Simulation summary

TiNiGe (space group Pnma, orthorhombic), (100) surface, 6.1 Å thick
functional: LDA
work function: 3.24 eV

PdNiGe (space group P4/nmm, tetragonal)
functional: PW91
electronic density of states near the Fermi level (within about 0.4 eV): 0.226 states/eV per atom

LiInBr2I2 (space group P2/m, monoclinic), sheet, layer count 2
functional: HSE06@PBE
remark: doubtful: the step to a band edge, which was taken from another method's bands, may not hold here
ionization potential (IP): 7.22 eV

ordered GaTe0.5S0.5, sheet
functional: vdW-DF
calculated energy gap: 1.23 eV

lead metaantimonate (space group P-31m, trigonal), (11-20) surface, 10.8 Å thick
functional: HSE06
E_vac − E_CBM: 4.60 eV

ordered Ga0.75Al0.25N (space group Pm, monoclinic), lead dopant on an aluminum site, 1 in every 4 substituted
functional: MACE-MPA-0 (machine-learned potential)
substitutional energy: 5.50 eV

Heusler NbRu2Al, (110) surface, 4.3 Å thick
functional: PBEsol
mean nearest-neighbour (NN) spacing: 2.515 Å
slab thickness between the outermost nuclei: 2.285 Å
minimum distance between any two atoms: 2.479 Å

Mo12IrRhNi2 (space group Fm-3)
functional: SevenNet-0 (machine-learned potential)
heat of formation: -0.13 eV atom⁻¹

YAuH2O4 (space group Pm, monoclinic)
functional: PBE
avg. distance from Y to its 6 NNs: 2.316 Å
avg. distance from Au to its 6 NNs: 2.247 Å

barium lithium fluoride (space group Pm-3m, cubic), lanthanum dopant on a barium site, 1 in every 8 substituted
functional: PBE
cell parameter a: 4.028 Å
mean dopant-site bond length (CN = 12): 2.747 Å
ΔV/V (per-atom volumes): -1.251 %

alpha-Sn (space group Fd-3m)
functional: GFN1-xTB (tight binding)
isotropic shear modulus μ (Hill approximation): 17.59 GPa
polycrystalline Young's modulus (Hill): 47.97 GPa
stiffness matrix element C11: 74.61 GPa
stiffness matrix element C12: 50.91 GPa
stiffness matrix element C44: 22.91 GPa
observed: C11 = 69 GPa (cubic, single crystal), C12 = 29.3 GPa (inelastic neutron scattering), C44 = 36.2 GPa (gray tin, 300 K); Sn (I41/amd): Young's modulus = 49.9 GPa (cast); Sn (β (tetragonal), I41/amd): shear modulus = 20.6 GPa

B31 manganese monophosphide, (001) surface, 11.7 Å thick
functional: MS2
remark: doubtful: it includes the strain energy of another functional's geometry
surface energy: 1.97 J m⁻²